* KCe2NbO6 [C2/m]: r2SCAN+U volume 15.4 Å³/atom
* VRh8Pt2 [P-1]: DFT-r2SCAN volume 13.9 Å³/atom
* MoAlB4 [Immm]: DFT-r2SCAN volume 8.6 Å³/atom
* NaCuCrSe3 [P21/m]: DFT-r2SCAN volume 20.8 Å³/atom
* Ca2ScVO6 [P21/c]: DFT-r2SCAN volume 11.4 Å³/atom
* Ti4TaCo5 [P4/mmm]: DFT-r2SCAN volume 13.6 Å³/atom
* Ba3MgU2O9 [P-3m1]: r2SCAN+U volume 15.7 Å³/atom
* CaScIn4O8 [R3m]: DFT-r2SCAN volume 14.1 Å³/atom
* Rb3WF8 [Cmc21]: r2SCAN+U volume 17.3 Å³/atom
* Rb2YPaTe4 [P2/m]: r2SCAN+rVV10 volume 37.1 Å³/atom
* C10H16BrN3 [Cc]: r2SCAN+rVV10 volume 9.7 Å³/atom
* Mg12RhZn6 [R-3]: DFT-r2SCAN volume 18.6 Å³/atom
* MnFe6Ge6 [P6/mmm]: DFT-r2SCAN volume 13.6 Å³/atom
* LaPd2Sb2 [I4/mmm]: DFT-r2SCAN volume 23.1 Å³/atom
* ScCo2B2C [I4/mmm]: DFT-r2SCAN volume 9.9 Å³/atom
* CuMnS2 [Pmma]: DFT-r2SCAN volume 17.4 Å³/atom
* Ba4Au2Bi5 [P2/m]: r2SCAN+rVV10 volume 35.3 Å³/atom
* Rb2Zn3PdF12 [R-3m]: DFT-r2SCAN volume 15.7 Å³/atom
* NaW2O2F9 [P2/c]: r2SCAN+rVV10 volume 14.7 Å³/atom
* RbCaRuCl6 [P312]: r2SCAN+rVV10 volume 30.1 Å³/atom
* Cu2Ge [P-62m]: DFT-r2SCAN volume 13.1 Å³/atom
* MgFeV(P2O7)2 [P1]: r2SCAN+U volume 12.4 Å³/atom
* SrPb2SnBr8 [P2/m]: r2SCAN+rVV10 volume 36.0 Å³/atom
* Cs4U3NpS12 [Im-3m]: r2SCAN+rVV10 volume 28.5 Å³/atom
* Y2MgIrO6 [P21/c]: DFT-r2SCAN volume 11.4 Å³/atom
* LaNi3Ga4 [P4/mmm]: DFT-r2SCAN volume 16.3 Å³/atom
* Rb3CePu2O9 [Cm]: DFT-r2SCAN volume 16.6 Å³/atom
* TlNpSn2Cl8 [P-1]: r2SCAN+U volume 32.6 Å³/atom
* Nb3Te4 [C2/m]: DFT-r2SCAN volume 24.9 Å³/atom [experiment: Nb3Te4 (P63/m): volume 25.69 Å³/atom (diffraction)]
* Ba2In7Sn [P-4m2]: DFT-r2SCAN volume 30.8 Å³/atom
* CuHPO3·2H2O [P212121]: DFT-r2SCAN volume 9.1 Å³/atom [experiment: volume 9.20 Å³/atom (193 K, diffraction)]
* CuTi6N4 [Cmcm]: DFT-r2SCAN volume 11.1 Å³/atom